* CaSnS2 (space group P4/mmm), at the lattice parameters of CaSnSe2: SevenNet-l3i5 (machine-learned potential) lowest zone-center optical phonon frequency (negative if imaginary) -115.2 cm-1
* TiTa2Sb (space group Ama2): PET-OMat-S (machine-learned potential) lowest zone-center optical phonon frequency (negative if imaginary) 81.61 cm-1
* ε-TiO, under biaxial strain of +3% in the (0001) plane: MN15-L mean density of states in a window of roughly ±0.2 eV centred on EF 0.107 states/eV per atom
* TbAgTe2 (space group P-42_1m): HSEsol maximum site-projected spin moment 6.027 μ_B
* HfRu3B (space group Pm-3m): mBEEF volume 13 Å³ per atom
* TiHf2Ge6 (space group C222): PBEsol+DMFT largest persistent d-electron local moment in the paramagnet 0.103 μ_B, maximum instantaneous local moment of a d shell 1.626 μ_B, ratio of the quasiparticle effective mass to the band mass 1.050
* cubic CdTe: SCAN+rVV10 theoretical electronic band gap 1.0 eV [experiment: band gap = 1.44 eV (β, 300 K)]
* MgVO3 (space group Cmcm), under biaxial strain of +1.6% in the (100) plane: PET-OMat-S (machine-learned potential) volume 15 Å³ per atom [experiment: unstrained MgVO3 (Cmmm): volume = 13.88 Å³/atom (diffraction)]
* MgIr2Sn2 (space group P-3m1): r2SCAN formation energy from the elements -0.3 eV per atom
* ordered CdSe0.25Te0.75 (space group Pm): Stillinger-Weber (force field) (remark: without LO-TO splitting) highest phonon wavenumber at q = 0 (without LO–TO splitting) 232 cm-1
* ordered CdSe0.2Te0.8 (space group I-4): PBEsol effective mass of electrons 0.05 mₑ
* LaWN3 (space group Cmcm): MS2 (remark: doubtful: it includes the strain energy of another functional's geometry) formation energy from the elements -1.0 eV per atom
* ordered Si0.5Ge0.5 (space group Imm2), biaxially strained by -2.4% in the (001) plane, cell otherwise fixed: Tersoff (force field) lowest zone-center optical phonon frequency (negative if imaginary) 186.2 cm-1
* BaPt3Cu2 (space group P6/mmm): r2SCAN ρ(300 K) 19 μΩ-cm
* Ba2CaTaSe6 (space group C2/m): PBEsol mean density of states in a window of roughly ±0.2 eV centred on EF 0.324 states/eV per atom, isotropic shear modulus μ (Hill approximation) 17.56 GPa, Hill-averaged Young's modulus 46.90 GPa, Hill-averaged Poisson ratio 0.335, longitudinal wave velocity of the polycrystalline aggregate 3.506 km s⁻¹, transverse acoustic velocity vT in polycrystalline form 1.745 km s⁻¹
* K2Li2SnSe4 (space group C2/m): HSE12 volume 25 Å³ per atom
* HfTi2FeOs2Al6 (space group Imm2): MACE-MPA-0 (machine-learned potential) formation energy from the elements -0.4 eV per atom
* BaZnGa2Al (space group I-4m2), +2% [001] uniaxial strain: PET-MAD-S 1.6 (machine-learned potential) volume 22 Å³ per atom
* CsHgInBr6 (space group P312): PBEsol stiffness matrix element C33 13.85 GPa, stiffness matrix element C44 4.88 GPa, Hill-averaged Poisson ratio 0.362, longitudinal wave velocity of the polycrystalline aggregate 2.060 km s⁻¹, transverse acoustic velocity vT in polycrystalline form 0.958 km s⁻¹, θD from elastic constants 94.78 K
* Mg3NSb (space group Pm-3m): PBEsol on HSE06 bands+SOC one-third of the trace of the electron mobility tensor at 300 K 425.4 cm²/Vs, hole mobility μh at 300 K (averaged over directions) 226.7 cm²/Vs
* GaAl2Sb3 (space group P3m1), at a pressure of 6 GPa: PBEsol theoretical direct gap Eg,dir 0.860 eV
* CuAu2BiSe4 (space group I-42m): HSE06 formation energy from the elements 0.0 eV per atom
* HfMnAu4 (space group P4/mmm): rSCAN mean density of states in a window of roughly ±0.2 eV centred on EF 0.351 states/eV per atom, spin polarization P close to the Fermi level 14.96 %, maximum site-projected spin moment 4.188 μ_B
* La6MoSe12 (space group R-3): PET-OMAD-S (machine-learned potential) lowest zone-center optical phonon frequency (negative if imaginary) -81.56 cm-1
* tetragonal BaWO4, under biaxial strain of -3% in the (001) plane: r2SCAN (remark: without LO-TO splitting) highest phonon wavenumber at q = 0 (without LO–TO splitting) 950 cm-1 [experiment: unstrained BaWO4 (scheelite, I41/a): highest zone-centre phonon = 926 cm⁻¹ (single crystal, 300 K, Raman scattering)]
* Ti2Ru3P2 (space group R3m): PBEsol lowest zone-center optical phonon frequency (negative if imaginary) 144.4 cm-1
* RbAgGaF5 (space group Pmmm): PET-MAD-S 1.6 (machine-learned potential) (remark: without LO-TO splitting) highest phonon wavenumber at q = 0 (without LO–TO splitting) 571 cm-1
* HgTe (space group P3_221): PBEsol volume 30 Å³ per atom [experiment: HgTe (F-43m): volume = 34.01 Å³/atom (diffraction)]
* Hg3S2Se (space group Pmn2_1): LDA formation energy from the elements -0.2 eV per atom
* ordered HgSe0.75Te0.25 (space group P3m1): revPBE0 (remark: doubtful: the run may have ended in a false, metastable or unconverged electronic or spin state) theoretical direct gap Eg,dir 0.577 eV
* NaO2Cl (space group C2/c), +0.5% uniaxial strain along [001]: r2SCAN (remark: without LO-TO splitting) highest phonon wavenumber at q = 0 (without LO–TO splitting) 841 cm-1
* TaRuGe (space group P-6m2): r2SCAN formation energy from the elements -0.4 eV per atom